When KFeO2 (I-42d) is calculated with HSE06, the formation energy per atom is -1.78 eV per atom. When KFeO2 (Pbca) is measured, the formation enthalpy is -691 kJ/mol (298 K, thermochemical tables). We ran r²SCAN on dipotassium ferrate (#62) and found that its computed minimum direct band gap is 1.90 eV. We ran PBE on La₂MnScO₆ (#14) and found that its formation energy per atom is -3.02 eV per atom. When NaGdTiO4 (P4/nmm) is calculated with PBE, the computed E_gap is 2.35 eV. We ran HSE06 on iridium triiodide (#12) and found that its computed E_gap is 2.25 eV. Experiment gives it a band gap of 1.49 eV (powder, 295 K, diffuse reflectance). When MgTiH₄ (#123) (without spin polarization) is calculated with r²SCAN, the D_calc is 2.74 g/cm^3, the cohesive energy of the solid is 2.96 eV per atom and the Fermi-level density of states is 0.28 per eV per atom. When NbSi (#62) is calculated with r²SCAN, the formation energy per atom is -0.59 eV per atom. When Lu2Mn3O6 (P-1) (double counting: following, kelvin: 600) is calculated with PBEsol+DMFT at 600 K, paramagnetic, the DMFT band gap in the paramagnetic phase is 3.5 eV, the largest long-lived local moment along one axis in paramagnetic DMFT is 4.8 μ_B and the largest single-axis instantaneous local moment from dynamical mean-field theory is 4.85 μ_B. We ran r2SCAN+U on ZnCoF₅ (#15) (without spin polarization) and found that its atomic volume is 11.3 Å³ per atom. We ran r²SCAN on Li10Zn2O7 (P-1) and found that its atomic volume is 9.0 Å³ per atom. When CsCa₂Br₅ (#140) is calculated with HSE06, the computed minimum direct band gap is 5.46 eV. We ran r2SCAN+rVV10 on antimony oxysulfide (#5) and found that its D_calc is 4.82 g/cm^3, its formation energy with respect to competing phases is 241 meV/atom and its cohesive energy of the solid is 3.38 eV per atom. As measured, Sb2OS2 (kermesite, P-1) has a density of 4.68 g/cm³ (specific gravity). We ran r²SCAN on InWO₄ (#2) and found that its total magnetic moment per atom is 0.00 Bohr magnetons per atom. We ran PBE on RbFeCl₃ (#44) and found that its atomic volume is 26.6 Å³ per atom. We ran r²SCAN on La₂ZnO₂Cl₄ (#115) and found that its total magnetic moment per atom is 0.00 Bohr magnetons per atom. When Cs3LaBr6 (P21/c) is calculated with r2SCAN+rVV10, the atomic volume is 44.1 Å³ per atom. When ScNiSn (#62) is calculated with PBE, the D_calc is 6.71 g/cm^3, the formation energy with respect to competing phases is 11 meV/atom, the cohesive energy of the solid is 4.64 eV per atom and the Fermi-level density of states is 0.50 per eV per atom. We ran r2SCAN+U on La₂FeCrO₆ (#14) and found that its total magnetic moment per atom is 0.20 Bohr magnetons per atom. We ran r²SCAN on KPt₂IrS₆ (#12) and found that its atomic volume is 24.7 Å³ per atom. When Ta₄WRe₅ (#166) is calculated with PBE, the D_calc is 18.79 g/cm^3, the formation energy with respect to competing phases is 13 meV/atom, the cohesive energy of the solid is 8.33 eV per atom and the Fermi-level density of states is 0.34 per eV per atom. When NaGa₂H₇ (#5) is calculated with r²SCAN, the atomic volume is 17.1 Å³ per atom. When the (0001) surface of Ta4Ga3C3 (P-3m1) is calculated with r²SCAN, the vacuum work function is 4.55 eV. When Be₂CrF₇ (#194) is calculated with r2SCAN+U, the atomic volume is 14.8 Å³ per atom. When HgHfF₆ (#163) is calculated with HSE06 with spin-orbit coupling, the computed E_gap is 5.65 eV. We ran r²SCAN on parakeldyshite (Na₂ZrSi₂O₇) and found that its formation energy per atom is -3.00 eV per atom. In the lab, it shows a formation enthalpy of -865.93 kcal/mol (298 K). When YAuSb (#194) is calculated with r²SCAN, the formation energy per atom is -0.99 eV per atom. We ran PBEsol on BaZn₂ (#74) (compare: mixture) and found that its GGA-PBEsol atomic volume is 24.41 Å³ per atom and its PBEsol formation enthalpy ΔH_f at 0 K is -0.180 eV per atom. When KEuW₂O₆ (#225) is calculated with r²SCAN, the K_0 is 222 GPa. When Mn₃As₂ (#164) is calculated with r2SCAN+U, the atomic volume is 19.8 Å³ per atom. We ran r2SCAN+rVV10 on caesium nitrite (#152) and found that its formation energy with respect to competing phases is 0 meV/atom. We ran r²SCAN on Rb10Cd2O7 (R-3) and found that its atomic volume is 25.8 Å³ per atom. We ran r2SCAN+D4 on AlNbSe₄Br₄ (#2) and found that its D_calc is 4.27 g/cm^3 and its formation energy with respect to competing phases is 6 meV/atom.